Computed values

compound & symmetry & case & functional & remark & result & observed \\
\hline
tetragonal BiHgBaH & P4/nmm & - & r2SCAN meta-GGA & - & calculated E_gap 0.0 eV & - \\
chalcopyrite AgAlSe2 & I-42d & - & HSE06 hybrid DFT & - & calculated E_gap 2.3 eV & band gap 2.55 eV \\
MnCo5Ni2 & I4/mmm & - & r2SCAN meta-GGA & - & calculated E_gap 0.0 eV & - \\
MnAu3S4 & I-42m & - & GGA-PBEsol & - & volume 20 A^3/atom & - \\
monoclinic AgCuLiCsBr4 & C2 & - & r2SCAN meta-GGA & - & electron effective mass m* 0.56 m₀ & - \\
tetragonal IrRuSc2 & P4/mmm & - & r2SCAN meta-GGA & - & volume 16 A^3/atom & - \\
monoclinic ZnMg3Hg2S6 & Cm & - & DFT-LDA & doubtful: it includes the strain energy of another functional's geometry & ΔH_f -0.9 eV atom⁻¹ & - \\
monoclinic Cu2Co3Fe & P2/m & - & PET-OMat-S (machine-learned potential) & - & Voigt–Reuss–Hill shear modulus 58.14 GPa; Young's modulus (Voigt–Reuss–Hill average) 155.8 GPa; Poisson's ratio from the Hill-averaged bulk and shear moduli 0.340; longitudinal wave speed c_L in a polycrystal 5.223 km s⁻¹; transverse sound velocity v_t of the polycrystalline aggregate 2.573 km s⁻¹; Debye temperature (elastic) 382.9 K & - \\
rhombohedral zinc silicon nitride (ZnSiN2) & R-3m & +0.8% uniaxial strain along [0001] & HSE06@PBE & - & calculated minimum direct band gap 4.260 eV & - \\
monoclinic C2H3AgClN & P21/m & - & r2SCAN+D3(BJ) & - & volume 13 A^3/atom & - \\
SP2O6F2 & P-3 & - & HSE06+D3 & - & density 2.786 g/cm^3; ⟨d_NN⟩ 1.555 angstrom; cell parameter a 4.798 angstrom; c-axis lattice parameter 6.815 angstrom; mean S-site bond distance (CN = 6) 1.901 angstrom & - \\
Cd3ZnIn2 & P4/mmm & - & r2SCAN+SOC & - & density of electronic states g(E) within roughly 0.2 eV on either side of the Fermi level 0.350 states/eV per atom & - \\
orthorhombic AlIn3As2Sb2 & Pmm2 & - & r2SCAN meta-GGA & - & minimum optical phonon frequency ω_min at the Γ point (imaginary modes negative) 37.88 cm-1 & - \\
orthorhombic antimony selenide & Pnma & - & optB88-vdW & - & volume 28 A^3/atom & volume 27.09 Å³/atom (diffraction) \\
orthorhombic AlGa3PSb3 & Pmm2 & - & GGA-PBEsol & - & minimum optical phonon frequency ω_min at the Γ point (imaginary modes negative) 47.45 cm-1 & - \\
BaLaAgS3 & Cmcm & +1.5% uniaxial strain along [001] & HSE06 hybrid DFT & - & calculated E_gap 2.7 eV & - \\
Ta6W4CuRh & I4/mmm & - & HISS & - & density of electronic states g(E) within roughly 0.4 eV on either side of the Fermi level 0.526 states/eV per atom; E_mix (ref. Ta3W2Cu and Ta3W2Rh, both P4/mmm) -11.07 meV/atom & - \\
CsAcTeSe & R3m & +1% uniaxial strain along [11-20], other dimensions held & HISS & - & calculated E_gap 3.0 eV & - \\
tetragonal MoW2Ta2 & I4mm & +3% uniaxial strain along [100], other dimensions held & EAM (force field) & without LO-TO splitting & maximum zone-center phonon frequency (no LO-TO splitting) 194 cm-1 & - \\
hexagonal Sn2Al3RhTi3 & P-62m & - & GGA-PBEsol & - & ΔH_f -0.4 eV atom⁻¹ & - \\
rhombohedral MoV2TiO6 & R3 & +1.2% biaxial strain in the (11-20) plane & HSE06 hybrid DFT & doubtful & calculated E_gap 1.2 eV & - \\
Ba3InO & Pm-3m & - & DFT-LDA & - & density of electronic states g(E) within roughly 0.2 eV on either side of the Fermi level 0.908 states/eV per atom & - \\
tetragonal AuSrGe3 & I4mm & - & GGA-PBEsol & - & ΔH_f -0.5 eV atom⁻¹ & - \\
cubic Al3Ru & Pm-3n & - & GGA-PBEsol & without LO-TO splitting & maximum zone-center phonon frequency (no LO-TO splitting) 576 cm-1 & - \\